orthorhombic BaSiN$_2$ (space group Cmce); PBEsol ΔSCF, scaled to measurement; estimated energy of the first Ce³⁺ 4f–5d absorption band: 3.33 eV
monoclinic OsTh$_2$Si$_2$ (space group C2/m); r2SCAN+rVV10; calculated density: 10.98 g/cm3; decomposition energy (negative if stable): 49 meV/atom; atomization energy per atom: 6.89 eV atom⁻¹; DOS at the Fermi level: 0.58 per eV per atom